First-principles data

With r2SCAN, we obtain for Cm2Mn2Ga (space group #71) a density of 10.21 g/cm³, an energy above competing phases of 73 meV/atom, a cohesive energy of 3.57 eV/atom and a states at Fermi level of 0.79 per eV per atom.

Calculations on cubic perovskite HgRbF3 with HSE06 yield a computed band gap of 2.32 eV.

Calculations on NiSc2As (space group #62) with r2SCAN yield a density of 5.13 g/cm³, an energy above competing phases of 80 meV/atom, a cohesive energy of 4.84 eV/atom and a states at Fermi level of 0.72 per eV per atom.

With r2SCAN, we obtain for Zn3Ru2Ca (space group #191) a volume of 16.6 Å³/atom.

With r2SCAN, we obtain for PdFe3Sm4O12 (space group #2) a density of 7.49 g/cm³, an energy above competing phases of 26 meV/atom and a states at Fermi level of 0.01 per eV per atom.

Calculations on Pb3(CO3)2F2 (space group C2) with r2SCAN+rVV10 yield a density of 7.41 g/cm³ and a cohesive energy of 5.13 eV/atom.

With HSE06, we obtain for Th2N2Se (space group #164) a computed least direct gap of 2.47 eV and a density of 9.44 g/cm³. Measurements on Th2N2Se (P-3m1) find a density of 9.43 g/cm³ (Ce2O2S type, X-ray density, X-ray diffraction).

With r2SCAN+rVV10, we obtain for EuNaS2 (space group #166) a formation energy of -1.82 eV/atom.

Calculations on Pt2OsFe2Mn (space group #123) with PBE yield a magnetic moment of 0.00 μB/atom.

With r2SCAN, we obtain for Sc2FeRu (space group I4/mmm) a formation energy of -0.25 eV/atom.

With r2SCAN+rVV10, we obtain for PaScF8 (space group #221) a magnetic moment of 0.00 μB/atom.

Calculations on MnAgLiS2 (space group #43) with r2SCAN yield a largest atomic moment of 4.10 μB, a magnetisation of 0.00 T and a lead of parallel spins over the best other order of -115 meV per magnetic atom.

With r2SCAN, we obtain for FeReP (space group #62) a magnetic moment of 0.00 μB/atom.

Calculations on Na2BaMnV2O8 (space group P-3) with r2SCAN yield a largest atomic moment of 4.08 μB, a magnetisation of 0.00 T and a lead of parallel spins over the best other order of -1 meV per magnetic atom.

Calculations on ZrRbCsI6 (space group #216) with HSE06 yield a computed least direct gap of 2.59 eV.

Calculations on CrTlF4 (space group #127) with r2SCAN+U yield a formation energy of -2.72 eV/atom.

Calculations on VCrAl2O6 (space group #146) with r2SCAN+U yield a volume of 9.2 Å³/atom.

With r2SCAN+rVV10, we obtain for LuHoS3 (space group #155) a density of 6.01 g/cm³ and an energy above competing phases of 21 meV/atom.

With r2SCAN+U, we obtain for Mn2O3 (space group C2/c) a magnetic moment of 0.00 μB/atom.

With r2SCAN+D4, we obtain for HgBr2 (mercury(II) bromide) (space group #36) a density of 6.08 g/cm³ and an energy above competing phases of -135 meV/atom. When it is measured, the density is 6.109 g/cm³ (rhombic, 298 K).

Calculations on AgBiS2 (silver bismuth disulfide) (space group #227) with r2SCAN yield a density of 7.07 g/cm³, an energy above competing phases of 12 meV/atom and a cohesive energy of 3.07 eV/atom. When AgBiS2 (phase not stated) is measured, the density is 7.02 g/cm³ (300 K, X-ray density).

With r2SCAN, we obtain for RhAsS (space group #216) a shear modulus of 29 GPa and a Young's modulus of 81 GPa.

Calculations on K2PbF6 (potassium hexafluoroplumbate) (space group #14) with r2SCAN+rVV10 yield a volume of 17.0 Å³/atom.

Calculations on Zn2MgTh (space group #225) with r2SCAN yield a formation energy of -0.23 eV/atom.

With r2SCAN, we obtain for U2YS2 (space group #166) (remark: the magnetic order is undecided) a largest atomic moment of 0.17 μB, a magnetisation of 0.00 T, a size of the spin polarisation at Fermi level of 0.0 % and a lead of parallel spins over the best other order of -3.5 meV per magnetic atom.

Calculations on CoLaGe (space group #129) with PBE yield a volume of 20.9 Å³/atom. As measured, it has a volume of 20.60 Å³/atom (diffraction).

Calculations on Sr2FeN2 (space group I4/mmm) with r2SCAN yield a volume of 18.6 Å³/atom.

Calculations on BeBO2F (space group #4) with PBE yield a volume of 8.9 Å³/atom.

Calculations on CdNaOF (space group #129) with r2SCAN yield a formation energy of -2.06 eV/atom.

Calculations on Sn2La3Si (space group #62) with r2SCAN yield a computed band gap of 0.00 eV.

Calculations on Mo2MnO7 (space group #12) with r2SCAN+U yield a largest atomic moment of 4.13 μB, a magnetisation of 0.00 T and a lead of parallel spins over the best other order of -1 meV per magnetic atom.

Calculations on U3O8 (space group P-62m) with r2SCAN yield a density of 8.44 g/cm³, an energy above competing phases of -2 meV/atom, a cohesive energy of 6.99 eV/atom and a states at Fermi level of 0.52 per eV per atom. As measured, U3O8 (pitchblende) has a density of 8300 kg/m³ (298 K).